Simulation summary

1. ThB₆ (Pm3̄m, #221), (311) slab, 6.2-Å-thick slab: r²SCAN surface energy 2.24 J/m²
2. MoAs (I41md), (110) surface, 4.7 Å film: GGA-PBEsol density of states within about 0.2 eV of the Fermi level 0.789 states/eV per atom
3. GaInAsSb (P3m1, #156), (112̄0) slab, 8.7-Å-thick slab: HSE ionization potential 5.26 eV
4. AcCl₃ (P6₃/m, #176), Sr atom occupying an Ac lattice site (Sr(Ac)), 25% Sr-doped: optB88-vdW (remark: doubtful: the moment doesn't fit the electron count, so bands are partly filled on this k-mesh) net spin moment of the cell 0.797 μB, largest spin moment on one atom 0.072 μB
5. BaAlBO₃F₂ (P6̄2c, #190): HSE calculated widest gap near the Fermi level 8.336 eV, calculated gap between filled and empty levels 8.336 eV [observed: optical gap = 7.52 eV (UV absorption edge)]
6. Ga2Al3P4As (Cm), (010) surface, 7.8 Å film: GGA-PBEsol calculated smallest direct gap 1.415 eV
7. ordered Ge₀.₂Si₀.₈ (Cm, #8), neutral Si vacancy (V(Si)) (site 4 of 8), Ge-rich environment, 30 atoms per supercell: r²SCAN (remark: doubtful: it includes the strain energy of another functional's geometry) defect formation energy 3.30 eV
8. Zr₂CN (C2/m, #12): GGA-PBE volume 12.6 Å³ per atom
9. SnS₂ (I4̄2d, #122), (110) slab, 7.8-Å-thick slab: HSE06@PBE calculated band gap 2.73 eV [observed: bulk SnS2 (P-3m1): band gap = 2.28 eV (single crystal, XPS and inverse photoemission)]
10. wurtzite MgTe, (112̄0) slab, 6.9-Å-thick slab: DFT-LDA electron affinity 3.53 eV
11. ordered Mg₀.₅Cd₀.₅Te (R3m, #160), (112̄0) slab, 9.2-Å-thick slab: GGA-PBEsol mean distance to the nearest neighbour 2.749 Å, distance between the film's outermost nuclei 7.344 Å, shortest distance between two atoms 2.739 Å
12. ordered NbAl₂.₅Ga₀.₅ (C222, #21): GGA-PBE mean distance from Al to its 12 nearest neighbours 2.833 Å
13. In₂SSe₂ (Cm, #8), isolated sheet, 1 layer thick: HSE06@PBE calculated smallest direct gap 1.661 eV
14. NbWTe₄ (P6̄m2, #187), neutral Te vacancy (V(Te)) (next to 3 Nb), 24 atoms per supercell: rev-vdW-DF2 density of states within about 0.4 eV of the Fermi level 0.275 states/eV per atom
15. BaTiTe2H2 (Pmm2), neutral H vacancy (2-fold site), under +0.75% of biaxial strain in the (100) plane (on the ordered crystal's own axes), 24-atom cell, from the pure elements: DFT-LDA (remark: doubtful: it includes the strain energy of another functional's geometry) defect formation energy 0.17 eV
16. NiAl₂ (P3̄m1, #164), neutral Ni vacancy (V(Ni)), Ni-rich environment, 27 atoms per supercell: PET-OMat-S (machine-learned potential) defect formation energy 1.57 eV
17. Ru7Rh3 (P3m1), Fe substituting for Rh (site 2 of 3), 11.1% Fe: GGA-PBEsol lattice constant a 2.687 Å, lattice constant c 21.28 Å, mean distance from the doped site to its 12 nearest neighbours 2.656 Å, change in volume per atom -0.575 %
18. pyrite-type PdSb₂, (111) slab, 3.7-Å-thick slab: GGA-PBEsol (remark: doubtful) work function 4.36 eV
19. ZrTiSn2S8 (P3m1), In substituting for Sn (site 2 of 2), 1 in 6: PBE+D3(BJ) (remark: doubtful: the moment doesn't fit the electron count, so bands are partly filled on this k-mesh) calculated gap between filled and empty levels 0.000 eV
20. BiGaO₃ (R3c, #161), (112̄0) slab, 11.0-Å-thick slab: r2SCAN+rVV10 calculated band gap 2.74 eV
21. WMoSe3Te (Imm2), neutral Mo vacancy, 24-atom cell, from the pure elements: PBE+D3(BJ) defect formation energy 4.94 eV
22. B2 AlNi (Pm-3m), Ga substituting for Al, 1 in 16: r²SCAN substitution energy 0.63 eV
23. Sc₂AgTiN₄ (P6̄m2, #187), neutral Ti vacancy (V(Ti)), 32-atom supercell, elemental reference states: WC (remark: doubtful: it includes the strain energy of another functional's geometry) defect formation energy 7.86 eV
24. D022 ZrAl₃ (I4/mmm, #139), neutral Zr vacancy (V(Zr)), 36 atoms per supercell: r2SCAN+rVV10 density of states within about 0.4 eV of the Fermi level 0.348 states/eV per atom